Calculated properties

We ran PET-OMat-S+D3(BJ) (machine-learned potential) on HfZrO4 (P21) and found that its cell volume per atom is 11.6 Å³/atom.
We ran PBE0 on monoclinic YSc<sub>2</sub>N<sub>3</sub> (C2/m, no. 12) and found that its calculated smallest direct gap is 2.400 eV.
When a neutral Al-on-Ti antisite (site 2 of 3) in monoclinic Ti<sub>3</sub>Co<sub>4</sub>Al<sub>5</sub> (Pm, no. 6) (24-atom simulation cell, with respect to the elemental phases) is calculated with MACE-MPA-0 (machine-learned potential), the formation energy is 0.53 eV.
We ran GFN1-xTB (tight binding) on luzonite-type In<sub>0.25</sub>Ga<sub>0.75</sub>N and found that its G<sub>VRH</sub> is 45.06 GPa, its Hill Young's modulus E<sub>H</sub> is 116.5 GPa, its mixing enthalpy with respect to F-43m InN and F-43m GaN is -50.89 meV/atom, its ν<sub>H</sub> is 0.292, its theoretical Vickers hardness (H<sub>v</sub>, empirical model) is 6.805 GPa and its polycrystalline longitudinal sound velocity is 5.184 km s⁻¹.
We ran DFT (PBE) on a (111) slab of CaF2-type NiSi<sub>2</sub> (6.3 Å thick layer) and found that its ⟨d<sub>NN</sub>⟩ is 2.329 Å, its distance between the top and bottom atomic planes of the slab is 4.439 Å and its closest atom–atom distance is 2.328 Å.
When a sheet of BN (Fmm2) (2 layers) is calculated with DFT-LDA, the electron effective mass is 0.44 m₀.
When tetragonal TaVRu<sub>2</sub> (P4/mmm, no. 123) is calculated with PET-MAD-S 1.6 (machine-learned potential) (remark: without LO-TO splitting), the highest-frequency Γ mode without LO–TO splitting is 287 1/cm.
When an isolated sheet of rhombohedral SnZnSe<sub>2</sub> (R3m, no. 160) (1 ML) is calculated with PBEsol+D3 (remark: doubtful), the IP is 5.18 eV.
When a neutral native Al interstitial in monoclinic ordered Ga<sub>0.125</sub>Al<sub>0.875</sub>As (C2/m, no. 12) (32-atom simulation cell, with respect to the elemental phases) is calculated with DFT (PBE) (remark: doubtful: it includes the strain energy of another functional's geometry), the formation energy is 1.33 eV.
We ran DFT (PBE) on a neutral W vacancy in a sheet of ordered Ta<sub>0.5</sub>Nb<sub>0.5</sub>WS<sub>4</sub> (supercell size: 36 atoms) and found that its z<sub>max</sub> − z<sub>min</sub> of the atomic positions is 3.433 Å, its avg. 1NN radial relaxation around the defect (+ outward, − inward) is 0.112 Å and its maximum change in position of a host atom is 0.249 Å.
We ran DFT (PBE) on monoclinic ordered Hf<sub>0.5</sub>Zr<sub>0.25</sub>Ti<sub>0.25</sub>Si (Pm, no. 6) and found that its near-Fermi-level density of states (DOS, window half-width ≈ 0.4 eV) is 0.339 states/eV per atom.
We ran r2SCAN meta-GGA on InGaNAs (P3m1) (remark: doubtful) and found that its Fermi velocity averaged over the Fermi surface is 3.381 10⁵ m/s.
We ran WC on a thin (001)-oriented layer of NiH (thickness of about 11 Å, with substitution of the outermost Ni by Co) and found that its near-Fermi-level density of states (DOS, window half-width ≈ 0.2 eV) is 0.713 states/eV per atom, its spin polarization around the Fermi energy is -54.32 % and its maximum spin magnetic moment on a single atom is 1.331 μB.
We ran MS2 on trigonal In<sub>2</sub>AlAs<sub>2</sub>Sb (P3m1, no. 156) and found that its electron effective mass is 0.03 m₀.
When cubic FeGeNi<sub>4</sub>O<sub>8</sub> (F-43m, no. 216) is calculated with PET-OMat-S (machine-learned potential) (remark: not the ground state), the transverse elastic wave velocity in the polycrystal is 3.299 km s⁻¹ and the elastic Debye temperature θ<sub>D</sub> is 505.6 K.
When a Pd atom occupying a Co lattice site in tetragonal MnFe<sub>6</sub>Co (P4/mmm, no. 123) (sublattice concentration 1/4) is calculated with r2SCAN meta-GGA, the near-Fermi-level density of states (DOS, window half-width ≈ 0.4 eV) is 0.698 states/eV per atom, the spin polarization around the Fermi energy is -33.58 %, the net spin magnetic moment per cell is 81.41 μB and the maximum spin magnetic moment on a single atom is 2.979 μB.
When a (11-20) slab of rhombohedral ordered In<sub>0.5</sub>Al<sub>0.5</sub>N (R3m, no. 160) (10.0 Å thick layer) is calculated with PBEsol+D3 (remark: doubtful: it includes the strain energy of another functional's geometry), the E<sub>surf</sub> is 1.80 J/m^2.
When a (010) slab of orthorhombic Mn<sub>3</sub>Pd<sub>2</sub>Au (Cmmm, no. 65) (12.0 Å thick layer) is calculated with DFT (PBEsol), the E<sub>surf</sub> is 1.75 J/m^2.
We ran HSE06@PBE on orthorhombic Cd<sub>2</sub>ZnS<sub>3</sub> (Cmc2<sub>1</sub>, no. 36) and found that its calculated widest band gap in the vicinity of the Fermi level is 2.233 eV and its calculated E<sub>gap</sub> (HOMO-LUMO) is 2.233 eV.
We ran MACE-MPA-0 (machine-learned potential) on monoclinic Ni<sub>3</sub>In<sub>2</sub>Sb<sub>2</sub> (Cm, no. 8) and found that its formation energy per atom is -0.19 eV/atom.
When monoclinic Ca<sub>2</sub>Mn<sub>3</sub>O<sub>8</sub> (C2/m, no. 12) is calculated with HSE06 hybrid DFT (remark: not the ground state), the maximum spin magnetic moment on a single atom is 2.630 μB. When Ca2Mn3O8 (C2/m) is measured, the ordered moment is 2 μB (for Mn, 4 K, neutron powder diffraction).
We ran r²SCAN+rVV10 on the (100) surface of α-cristobalite SiO2 (P41212) (7.5 Å film) and found that its IP is 8.12 eV. In experiments on SiO2 (amorphous), the ionisation energy is 9.4 eV.
We ran DFT (PBEsol) on a neutral interstitial Li atom in calcite (CaCO<sub>3</sub>) (40-atom simulation cell, with respect to the elemental phases) and found that its formation energy is 1.08 eV.
When a thin (11-20)-oriented layer of KYF<sub>4</sub> (thickness: approx. 8 Å, indexing: ordered cell) is calculated with r2SCAN meta-GGA, the electron affinity χ is 0.76 eV.